Task: estimate the optPBE-vdW result for orthorhombic Nb-Os compound Nb$_{11}$Os (Immm, No. 71) (at p = 6 GPa).
Answer: electronic density of states near the Fermi level (within about 0.4 eV) 1.097 states/eV per atom

Task: estimate the rev-vdW-DF2 result for SiP (R3m).
Answer: theoretical E$_{g}$ 0.20 eV
In the lab, SiP (Cmc21) shows a band gap of 1.71 eV.

Task: estimate the r2SCAN result for orthorhombic ordered Fe$_{3}$Ga$_{1.5}$Al$_{0.5}$V (Immm, No. 71) (remark: doubtful).
Answer: ν (Hill average) 0.235, polycrystalline P-wave velocity 5.122 km s⁻¹, S-wave velocity of the polycrystalline material 3.015 km s⁻¹ and Debye temperature from elastic constants 433.2 K

Task: estimate the PET-OMat-S (machine-learned potential) result for trigonal ordered Ta$_{0.5}$Nb$_{1.5}$CP (P3m1, No. 156) (remark: without LO-TO splitting).
Answer: highest phonon wavenumber at q = 0 (without LO–TO splitting) 597 cm-1

Q: What does r2SCAN give for cubic GaAl$_{6}$BN$_{8}$ (F$\bar{4}$3m, No. 216) (at p = 4.5 GPa)?
A: The cell volume per atom is 9.8 A^3/atom.

Q: What does EV93 give for monoclinic ordered CsBeBr$_{2.5}$Cl$_{0.5}$ (Cm, No. 8)?
A: The theoretical E$_{g}$ is 5.40 eV.

Task: estimate the r2SCAN result for orthorhombic Cs$_{2}$ZnCl$_{2}$F$_{3}$ (Cmmm, No. 65).
Answer: theoretical E$_{g}$ 0.00 eV

Task: estimate the r2SCAN result for SrCaIn4O8 (F-43m) (remark: doubtful).
Answer: directional harmonic mean hole mass ⟨1/m$_{h}$*⟩⁻¹ 2.050 m_e

Task: estimate the r²SCAN+SOC result for orthorhombic Co-Pd-Ag-In compound CoPdAgIn (Pmmm, No. 47).
Answer: theoretical E$_{g}$ 0.00 eV

Task: estimate the PET-OMAD-S (machine-learned potential) result for tetragonal In$_{5}$Ga$_{2}$N$_{7}$ (indium gallium nitride) (I$\bar{4}$m2, No. 119).
Answer: cell volume per atom 14.3 A^3/atom

Q: What does HSE12s give for tetragonal AlBAs$_{2}$ (P$\bar{4}$m2, No. 115) (-3% equibiaxial strain in (100), other strain components zero)?
A: The theoretical E$_{g}$ is 0.82 eV.

Q: What does r²SCAN+SOC give for cubic strontium ferrate(IV) (under uniaxial strain of +4.5% in the [001] direction, other dimensions fixed)?
A: The magnetic moment is 0.79 Bohr magnetons per atom.
Experimentally, unstrained SrFeO3 (Pm-3m) has a saturation moment per atom of 0.7 μB (in a saturating field, 4 K, pulsed-field magnetization along [111]).

Q: What does HSE03 give for orthorhombic Li-Ca-Mg-Au compound Li$_{2}$CaMg$_{3}$Au$_{6}$ (Cmmm, No. 65)?
A: The electronic density of states near the Fermi level (within about 0.4 eV) is 0.294 states/eV per atom and the ΔH$_{mix}$ relative to CaMgAu$_{2}$ (P4/mmm) and LiMgAu$_{2}$ (P4/mmm) is 36.77 meV/atom.

Q: What does SevenNet-0 (machine-learned potential) give for magnetite (iron(II,III) oxide) (Fd$\bar{3}$m, No. 227) (under uniaxial strain of +3% in the [001] direction, other dimensions fixed)?
A: The lowest optical phonon frequency at Γ (imaginary shown as negative) is -456.1 cm-1.

Task: estimate the r²SCAN+rVV10 result for ZrZnCu4 (F-43m).
Answer: cell volume per atom 13.4 A^3/atom

Task: estimate the r2SCAN result for Ti$_{2}$ZnN MAX phase (remark: without LO-TO splitting).
Answer: highest phonon wavenumber at q = 0 (without LO–TO splitting) 614 cm-1

Task: estimate the SCAN+rVV10 result for 312 MAX phase Ti$_{3}$C$_{2}$Sn.
Answer: cell volume per atom 13.1 A^3/atom

Q: What does r2SCAN give for tetragonal BeTe (beryllium telluride) (P4$_{2}$/mnm, No. 136) (uniaxial [110] strain of +2%)?
A: The static dielectric constant is 8.0.

Task: estimate the TASK result for CuPt-ordered GaSb$_{0.5}$As$_{0.5}$ (R3m, No. 160) ((1,1) superlattice) (remark: doubtful: the gap is so narrow that the bands may be crossed or inverted).
Answer: theoretical E$_{g}$ 0.10 eV
Experimentally, GaSb0.5As0.5 (alloy, F-43m) has a band gap of 0.81 eV.

Q: What does BEEF-vdW give for rhombohedral ordered Mg$_{0.25}$Zn$_{0.75}$S$_{0.5}$Se$_{0.5}$ (R3m, No. 160) (uniaxial [0001] strain of +1%)?
A: The cell volume per atom is 23.1 A^3/atom.

Task: estimate the LDA result for rhombohedral Ca-Ni-Li-Ga compound CaNiLiGa (R3m, No. 160) (remark: doubtful: it includes the strain energy of another functional's geometry).
Answer: ΔE$_{f}$ -0.32 eV/atom

Task: estimate the r2SCAN result for monoclinic Rb$_{2}$TlInTe$_{2}$ (rubidium thallium indium telluride) (Pm, No. 6).
Answer: ΔE$_{f}$ -0.75 eV/atom

Q: What does HSE06+D3 give for orthorhombic AsF$_{3}$ (arsenic trifluoride) (Ama2, No. 40)?
A: The theoretical direct band gap is 7.127 eV.

Q: What does HSE06 give for cubic ordered Mg$_{0.5}$Zn$_{0.5}$KF$_{3}$ (Fm$\bar{3}$m, No. 225)?
A: The theoretical E$_{g}$ is 8.08 eV.